Calculated properties

* Hf2Zr4CB5 (P3m1), -2% uniaxial strain along [0001]: PET-OMat-S (machine-learned potential) average volume per atom 14 Å^3/atom
* monoclinic Ge1 O4 Si1 (P21, monoclinic), +3% biaxial strain in the (001) plane: CHGNet 0.3.0 (machine-learned potential) average volume per atom 17 Å^3/atom
* HgPbSSe (P3m1): rev-vdW-DF2 average volume per atom 33 Å^3/atom
* trigonal S5 Se5 Sn3 Ti2 (P3m1, trigonal): PBE+D3(BJ) average volume per atom 22 Å^3/atom
* Cd4TeSSe2 (P3m1), -3% biaxial strain in the (0001) plane: PET-MAD-S 1.6 (machine-learned potential) average volume per atom 28 Å^3/atom
* orthorhombic Mo1 Si6 W2 (C222, orthorhombic), -1% biaxial strain in the (001) plane: DFT-PBEsol average volume per atom 13 Å^3/atom
* trigonal Mg1 O4 Zn3 (P3m1, trigonal), +1% biaxial strain in the (0001) plane: PET-OMAD-S (machine-learned potential) average volume per atom 12 Å^3/atom
* orthorhombic La2 O7 Ti2 (Cmc21, orthorhombic), -0.5% biaxial strain in the (010) plane: DFT-PBEsol average volume per atom 12 Å^3/atom [observed: unstrained La2 O7 Ti2 (P21): volume 12.65 Å³/atom (diffraction)]
* spinel ZnIn2O4: DFT-PBEsol average volume per atom 13 Å^3/atom
* monoclinic Cd2 Mg2 Se3 Te1 (Cm, monoclinic): PBE+D3(BJ) average volume per atom 29 Å^3/atom
* InGaP2 (P3m1), P3m1 order with 50% unlike pairs: PET-MAD-S 1.6 (machine-learned potential) average volume per atom 23 Å^3/atom
* trigonal Ga1 S1 Se1 Tl1 (P3m1, trigonal): PBE+D4 average volume per atom 26 Å^3/atom